{"formula": "ZnHgSSe", "sg": "R3m", "case": "1 GPa", "xc": "Stillinger-Weber (force field)", "volume [Å³/atom]": 23}
{"formula": "AuCu3OS", "sg": "R3m", "xc": "PBE+U+D3", "remark": "doubtful: it relaxed to a cell whose proportions differ from the given one's by over 8%", "volume [Å³/atom]": 17}
{"formula": "Al₅CuW₂", "sg": "P4/mmm", "case": "+0.8% (110) biaxial strain", "xc": "EAM (force field)", "volume [Å³/atom]": 16}
{"formula": "CdTe", "sg": "P6₄22", "experiment": "CdTe (F-43m): volume = 34.01 Å³/atom (diffraction)", "xc": "MACE-MPA-0 (machine-learned potential)", "volume [Å³/atom]": 32}
{"formula": "H₂TaNbO₆", "sg": "C2/c", "xc": "MACE-MPA-0 (machine-learned potential)", "volume [Å³/atom]": 13}
{"formula": "NiPtFe", "sg": "P3m1", "xc": "EAM (force field)", "volume [Å³/atom]": 12}
{"formula": "Ni₈PdPtFe₂", "sg": "P2/m", "case": "+3% (001) biaxial strain", "xc": "EAM (force field)", "volume [Å³/atom]": 12}
{"formula": "HgCdSTe", "sg": "R3m", "case": "at 1 GPa", "xc": "Stillinger-Weber (force field)", "volume [Å³/atom]": 28}
{"formula": "orthorhombic tridymite (SiO₂)", "sg": "C222₁", "experiment": "volume = 15.08 Å³/atom (diffraction)", "xc": "PBE+D3(BJ)", "volume [Å³/atom]": 15}
{"formula": "Cd₃Ni₃Te₄", "sg": "Pm", "xc": "PET-OMat-S (machine-learned potential)", "volume [Å³/atom]": 24}
{"formula": "MnFeNi", "sg": "I4mm", "case": "+0.75% uniaxial strain along [001]", "xc": "DFT-PBE", "remark": "not the ground state", "volume [Å³/atom]": 11}
{"formula": "ZrY₂Ba", "sg": "P-6m2", "case": "-1% uniaxial strain parallel to [1-100]", "xc": "DFT-PBEsol", "volume [Å³/atom]": 32}
{"formula": "Mn2Fe3CoNi4", "sg": "P4mm", "xc": "DFT-PBE", "volume [Å³/atom]": 11}
{"formula": "Na2CO3", "sg": "C2/m", "experiment": "volume = 11.56 Å³/atom (295 K, diffraction)", "xc": "DFT (r2SCAN)", "volume [Å³/atom]": 11}
{"formula": "Al₃NiRu", "sg": "I4mm", "case": "+2% (110) biaxial strain", "xc": "DFT-PBE", "volume [Å³/atom]": 14}
{"formula": "BiSnNiAu", "sg": "P3m1", "xc": "DFT-PBE", "volume [Å³/atom]": 22}
{"formula": "TaAs", "sg": "Fm-3m", "xc": "DFT (r2SCAN)", "volume [Å³/atom]": 18}
{"formula": "OsSr₂O₂S₂", "sg": "Imm2", "xc": "DFT-PBE", "volume [Å³/atom]": 19}
{"formula": "WSnO₅", "sg": "Pm", "xc": "DFT-PBE", "volume [Å³/atom]": 14}
{"formula": "HfGeSi₂O₈", "sg": "I-4m2", "xc": "MS2", "volume [Å³/atom]": 10}
{"formula": "FeNa₃O₃", "sg": "P2₁/c", "experiment": "volume = 13.73 Å³/atom (diffraction)", "xc": "PBE+U", "volume [Å³/atom]": 14}
{"formula": "ZnCdTe₂", "sg": "R3m", "xc": "DFT (r2SCAN)", "volume [Å³/atom]": 32}
{"formula": "CuAl₂", "sg": "P-3m1", "case": "+3% (11-20) biaxial strain", "experiment": "unstrained CuAl2 (I4/mcm): volume = 14.96 Å³/atom (diffraction)", "xc": "DFT-PBEsol", "volume [Å³/atom]": 15}
{"formula": "Hg₅SeTe₄", "sg": "I-4", "xc": "PET-OMat-S+D3(BJ) (machine-learned potential)", "volume [Å³/atom]": 34}
{"formula": "InLiCs₂Cl₆", "sg": "P4/mmm", "case": "+3.6% uniaxial strain parallel to [110]", "experiment": "unstrained InLiCs2Cl6 (R-3m): volume = 28.02 Å³/atom (diffraction)", "xc": "PET-MAD-S 1.6+D3(BJ) (machine-learned potential)", "volume [Å³/atom]": 28}
{"formula": "Al₂CuRu", "sg": "Cmme", "case": "-2.4% uniaxial strain parallel to [100]", "xc": "vdW-DF-C09", "volume [Å³/atom]": 13}
{"formula": "o-RuZrP", "xc": "PET-MAD-S 1.6 (machine-learned potential)", "volume [Å³/atom]": 15}
{"formula": "NbTaC₂", "sg": "P-6m2", "case": "-1.6% (0001) biaxial strain", "xc": "PW91", "volume [Å³/atom]": 11}
{"formula": "calcite-type ScBO3", "sg": "R-3c", "experiment": "volume = 9.93 Å³/atom (diffraction)", "xc": "WC", "volume [Å³/atom]": 10}
{"formula": "SnSi₅C₆", "sg": "P3m1", "xc": "SevenNet-0 (machine-learned potential)", "volume [Å³/atom]": 11}
{"formula": "SnSi₃", "sg": "P-4m2", "case": "+0.75% uniaxial strain parallel to [110]", "xc": "revPBE", "volume [Å³/atom]": 24}
{"formula": "Cd2Zn2PbGeO8", "sg": "Pmm2", "xc": "PET-OMAD-S (machine-learned potential)", "volume [Å³/atom]": 13}